MgCd$_2$Te$_3$ (Cc), +1% uniaxial strain along [010]
functional: DFT-HSE06
cell volume per atom: 34.9 Å³/atom

Nb$_2$Os$_3$Sn$_2$ (R3m)
functional: DFT-PBEsol
cell volume per atom: 17.6 Å³/atom

HfTiNbSn (P4mm), -1.6% biaxial strain in the (001) plane
functional: DFT-PBEsol
cell volume per atom: 18.6 Å³/atom

NbRh$_5$ (Cmmm)
functional: DFT-PBEsol
cell volume per atom: 14.0 Å³/atom

NbCoGe (Pnma)
functional: DFT-PBEsol
cell volume per atom: 13.7 Å³/atom

Fe$_4$PtMn$_4$ (I4/mmm)
functional: SevenNet-l3i5 (machine-learned potential)
cell volume per atom: 11.1 Å³/atom

LaAlSiO (P6$_3$mc), at 7.5 GPa
functional: DFT-r2SCAN
cell volume per atom: 18.4 Å³/atom

B2 rhodium aluminide, -0.75% biaxial strain in the (001) plane
functional: AM05
cell volume per atom: 13.0 Å³/atom

Zr$_7$C$_3$N$_4$ (R$\bar{3}$m)
functional: PET-MAD-S 1.6 (machine-learned potential)
cell volume per atom: 12.6 Å³/atom

MgHg$_2$Zn$_3$S$_6$ (Pmm2), at 2 GPa
functional: r2SCAN+D4
cell volume per atom: 21.2 Å³/atom

Pb6Sn4Se4TeS5 (Pm)
functional: PET-MAD-S 1.6 (machine-learned potential)
cell volume per atom: 28.6 Å³/atom

YGaCO (P6$_3$mc)
functional: DFT-r2SCAN
cell volume per atom: 13.7 Å³/atom

Ru$_6$HfGe$_4$ (P$\bar{6}$m2)
functional: DFT-PBEsol
cell volume per atom: 14.8 Å³/atom

Sc$_4$Zr$_2$Al$_2$SiC (I4/mmm), -2.4% uniaxial strain along [100]
functional: DFT-r2SCAN
cell volume per atom: 20.8 Å³/atom

cobalt aluminide (CoAl) (R$\bar{3}$m)
functional: DFT (LDA)
cell volume per atom: 11.5 Å³/atom

Hf$_{10}$PdPt (C2/m)
functional: DFT-PBEsol
cell volume per atom: 20.0 Å³/atom

RuRhPtAl (F$\bar{4}$3m)
functional: SOGGA
cell volume per atom: 13.9 Å³/atom

ZrWNbC$_3$ (P3m1)
functional: DFT-PBEsol
cell volume per atom: 11.2 Å³/atom

Hf$_3$NiO (Cmcm)
functional: PET-OMat-S (machine-learned potential)
cell volume per atom: 15.6 Å³/atom

Sr2ZrO2Se2 (I4/mmm)
functional: DFT (LDA)
cell volume per atom: 19.3 Å³/atom

WIrCoCu (F$\bar{4}$3m), at 4 GPa
functional: DFT-PBEsol
cell volume per atom: 12.9 Å³/atom

InAl7As7P (Cm), -1.5% biaxial strain in the (100) plane
functional: DFT-PBEsol
cell volume per atom: 22.7 Å³/atom

LiLuNiPb (F$\bar{4}$3m), +1.5% biaxial strain in the (001) plane
functional: MS2
cell volume per atom: 17.1 Å³/atom

silica (SiO$_2$) (P6$_2$22)
functional: non-SCC DFTB (tight binding)
cell volume per atom: 13.0 Å³/atom
lab value: volume 13.23 Å³/atom (diffraction)